Simulation summary

At the RPBE level, hexagonal vanadium diboride shows a volume of 8.0 Å³/atom. In experiments on it, the volume is 7.82 Å³/atom (diffraction).

According to PBE0, CeSn$_3$ (#221) has a volume of 26.7 Å³/atom. Experiment gives CeSn3 (Pm-3m) a volume of 26.14 Å³/atom (diffraction).

At the AM05 level, tetragonal Mo5Si3 (I4/mcm) shows a volume of 14.0 Å³/atom. In the lab, Mo5Si3 (I4/mcm) shows a volume of 14.17 Å³/atom (diffraction).

According to vdW-DF3-opt2, Ag5SbS4 (Cmc21) has a volume of 20.6 Å³/atom. In the lab, Ag5SbS4 (Cmc21) shows a volume of 20.80 Å³/atom (diffraction).

At the r²SCAN+rVV10 level, mohite (dicopper tin trisulfide) shows a volume of 19.7 Å³/atom. When it is measured, the volume is 20.06 Å³/atom (293 K, diffraction).

According to PBE, sigma-Ta$_2$Al (#136) has a volume of 17.2 Å³/atom.

At the PBE+D3 level, La$_3$Te$_4$ (#220) shows a volume of 31.1 Å³/atom. Experimentally, it has a volume of 31.88 Å³/atom (diffraction).

At the revPBE+D3 level, rock-salt cesium hydride shows a volume of 32.9 Å³/atom. As measured, CsH (Fm-3m) has a volume of 32.40 Å³/atom (diffraction).